First-principles data

compound  space group  system  method  remark  result  expt.
Zn3Hg3Se2Te4  P3m1, no. 156  -  Stillinger-Weber (force field)  -  bulk modulus K 49 GPa  -
BaSrZrTiO6  P4/nmm  -  rigid-ion Morse (force field)  -  mean atomic volume 13 Å³ per atom  -
zirconium niobium titanium oxide (ZrNbTi2O8)  C222, no. 21  -  DFT-PBE  -  unit-cell edge length a 5.550 Å; b lattice parameter 10.03 Å; lattice constant c 5.548 Å; ρ 4.385 g/cm^3; mean NN distance 1.995 Å; smallest first-neighbour distance of zirconium 2.067 Å  -
vanadium tin selenide (VSnSe4)  P2/m, no. 10  -  rev-vdW-DF2  -  DOS within ~0.4 eV of EF 0.563 states/eV per atom; maximum atom-resolved spin moment 0.896 Bohr magnetons  -
RbNa2Mn2F7  I4/mmm  -  DFT-r2SCAN  -  net magnetic moment μ 0.0 Bohr magnetons per atom  -
Ba2AsVO6  P4/mmm  -  DFT-PBE  -  ρ 6.206 g/cm^3; mean NN distance 2.133 Å; unit-cell edge length a 4.036 Å; lattice constant c 8.158 Å; average As-site bond length (6 nearest neighbors) 2.087 Å  -
hexagonal Na3Sb  P63/mmc  +1.5% biaxial strain in the (0001) plane, other dimensions held  PET-OMAD-S (machine-learned potential)  -  strain-induced change in total energy 2.148 meV per atom; mean in-plane stress (negative in compression) 0.767 GPa  -
iron nickel silicide (FeNiSi)  Pnma, no. 62  -  DFT-PBE  -  unit-cell edge length a 5.489 Å; b lattice parameter 3.619 Å; lattice constant c 6.850 Å  a = 5.007 Å (powder, Guinier X-ray diffraction, on the paper's own axes)
barium hafnium tin oxide (Ba3Hf2SnO9)  Pmmm, no. 47  on the lattice of Ba3Ti2SnO9  DFT-HSE06  -  calculated bandgap 4.7 eV  -
tin lead silicide (Sn2Pb7Si)  R3m, no. 160  -  MACE-MPA-0 (machine-learned potential)  -  bulk modulus K 30 GPa  -
Ba-Sn compound Ba3Sn2  P43212, no. 96  -1% uniaxial strain along [001]  PET-MAD-S 1.6 (machine-learned potential)  -  strain-induced change in total energy 0.598 meV per atom; uniaxial stress (+ tensile, − compressive) -0.486 GPa  -
InGa3N3As  P3m1, no. 156  -  GFN1-xTB (tight binding)  -  bulk modulus K 78 GPa  -
NaAuC2N2  R-3, no. 148  +1% biaxial strain in the (0001) plane  DFT-PBEsol  -  strain-induced change in total energy 0.167 meV per atom; mean in-plane stress (negative in compression) 0.294 GPa  -
SnGe2Si  Cm, no. 8  -1.5% uniaxial strain along [100]  DFT-PBE  -  calculated bandgap 0.0 eV  -
Ge3Si3N8  C2, no. 5  +2% biaxial strain in the (010) plane  GLLB-SC  -  calculated lowest direct band-gap energy E_dir 4.503 eV  -
rhombohedral GeSe  R3m, no. 160  -  DFT-r2SCAN  without LO-TO splitting  highest phonon wavenumber at q = 0 (without LO–TO splitting) 187 cm^-1  GeSe (gamma, hexagonal layered, P63mc): highest zone-centre phonon = 269 cm⁻¹ (Raman spectroscopy)
2H-MoTe2  P63/mmc  -  rev-vdW-DF2  -  mean atomic volume 25 Å³ per atom  volume = 24.96 Å³/atom (diffraction)
magnesium cadmium zinc oxide (Mg2Cd3Zn3O8)  P3m1, no. 156  +2.4% uniaxial strain along [0001]  DFT-PBE  -  calculated bandgap 0.3 eV  -
Ba2AlTaO6  P4/mmm  +1% biaxial strain in the (001) plane  DFT-r2SCAN  -  calculated bandgap 1.2 eV  -
TaNbCN  P3m1, no. 156  -  DFT-PBEsol  -  mean atomic volume 11 Å³ per atom  -
MgSeO4  Cmcm  on the lattice of MgSO4  mBJ  -  me* 0.75 m_e  -
1T-TiSe2  P-3m1, no. 164  -  r²SCAN+D3(BJ)  -  unit-cell edge length a 3.536 Å; lattice constant c 6.030 Å; ρ 5.233 g/cm^3; mean NN distance 2.546 Å; smallest first-neighbour distance of titanium 2.546 Å; maximum distance from Ti to its first-shell neighbors 2.546 Å  a = 3.53, c = 6 Å (CdI2 type), density = 5.26 g/cm³ (hexagonal)
CaAgAs  P-62m  -  PET-OMAD-S (machine-learned potential)  -  lowest optical phonon frequency at Γ (imaginary shown as negative) 75.34 cm^-1  -
Hg5Se4Te  I-4m2  -  DFT (LDA)  -  lowest optical phonon frequency at Γ (imaginary shown as negative) 15.87 cm^-1  -